1. monoclinic Sc2In3GaN6 in Cm, -2.4% biaxial strain parallel to (001): PET-MAD-S 1.6 (machine-learned potential) volume per atom 11.4 Å³ per atom
2. trigonal ZrNbN2 in P3m1: DFT-LDA volume per atom 13.7 Å³ per atom
3. hexagonal ZnTe in P6_3mc: PET-OMat-S (machine-learned potential) volume per atom 29.6 Å³ per atom; vs experimental value: volume 27.59 Å³/atom (diffraction)
4. GdRu4B4 in P42/n: PBE+U volume per atom 12.5 Å³ per atom
5. orthorhombic KScZr2O6 in Pmm2: MACE-MPA-0 (machine-learned potential) volume per atom 14.9 Å³ per atom
6. hexagonal CaCdAsI in P-6m2: SCAN volume per atom 34.4 Å³ per atom
7. LiZnB2 in P-6m2: GGA-PBE volume per atom 10.4 Å³ per atom
8. orthorhombic NbTi3C2Si2 in Pmm2: GGA-PBEsol volume per atom 13.5 Å³ per atom
9. L21 TiCo2Sn: r²SCAN volume per atom 13.9 Å³ per atom; vs experimental value: volume 13.96 Å³/atom (diffraction)
10. tetragonal HfCu2Al in P4mm: GGA-PBE volume per atom 15.2 Å³ per atom
11. monoclinic SnSiO4 in P2_1: MACE-MPA-0 (machine-learned potential) volume per atom 15.7 Å³ per atom
12. VGe3 in Pm-3n, +1.5% uniaxial strain along [111]: GGA-PBEsol volume per atom 15.8 Å³ per atom
13. Sr2MgB2Se6 in C2/m: WC volume per atom 24.3 Å³ per atom
14. orthorhombic W2MoO9 in Cmmm, +1.5% strain applied along the [010] axis: PET-OMat-S (machine-learned potential) volume per atom 15.7 Å³ per atom
15. hexagonal NiCd in P-6m2: MACE-MPA-0 (machine-learned potential) volume per atom 15.6 Å³ per atom; vs experimental value: NiCd (Fd-3m): volume 15.39 Å³/atom (diffraction)
16. monoclinic Cd2ZnSSe2 in Cm, +1% biaxial strain parallel to (100): GGA-PBEsol volume per atom 25.2 Å³ per atom